Computed values

* iron palladium boride FePdB2 (Amm2, no. 38): PBEsol formation enthalpy -0.16 eV atom⁻¹
* ordered Hf1.5Zr0.5N (Immm, no. 71): PBE formation enthalpy -1.21 eV atom⁻¹
* intermetallic AgAu2Sn (F-43m, no. 216): RPBE formation enthalpy -0.02 eV atom⁻¹
* molybdenum chromium nitride Mo3CrN4 (P2/m, no. 10): PBEsol (remark: doubtful) formation enthalpy -0.63 eV atom⁻¹
* potassium magnesium lutetium hydride KMgLuH6 (P3m1, no. 156): PBEsol formation enthalpy -0.24 eV atom⁻¹
* InGaTe2 (R3m): PBE+D3(BJ) formation enthalpy -0.27 eV atom⁻¹
* Hf3Sn (Fm-3m): PET-OMat-S (machine-learned potential) formation enthalpy -0.02 eV atom⁻¹
* lithiated spinel LiNiO2: r2SCAN (remark: doubtful: it includes the strain energy of another functional's geometry) formation enthalpy -1.56 eV atom⁻¹ [measured: LiNiO2 (R-3m): formation enthalpy -593.2 kJ/mol (powder, 298 K, high-temperature oxide melt drop solution calorimetry)]
* AsGa3P2 (P3m1, no. 156): PBE formation enthalpy -0.40 eV atom⁻¹
* indium gallium aluminum nitride InGa4AlN6 (P3m1, no. 156): SevenNet-l3i5 (machine-learned potential) formation enthalpy -0.52 eV atom⁻¹
* calcium titanium tantalum oxide Ca2TiTaO6 (I4/m, no. 87): PBEsol formation enthalpy -3.14 eV atom⁻¹
* ordered Ba1.5Sr0.5ZrO4 (Amm2, no. 38): r2SCAN formation enthalpy -3.43 eV atom⁻¹
* K4LiAlF8 (C2/m): PET-MAD-S 1.6 (machine-learned potential) formation enthalpy -3.33 eV atom⁻¹
* ordered Ga1.5Al0.5NAs (P-4m2, no. 115): PBEsol formation enthalpy -0.41 eV atom⁻¹
* ordered PtSe1.75Te0.25 (Cm, no. 8): optB88-vdW (remark: doubtful: it relaxed to a cell whose proportions differ from the given one's by over 8%) formation enthalpy -0.37 eV atom⁻¹
* YPbPS (P4/mmm): r2SCAN (remark: doubtful: it includes the strain energy of another functional's geometry) formation enthalpy -1.24 eV atom⁻¹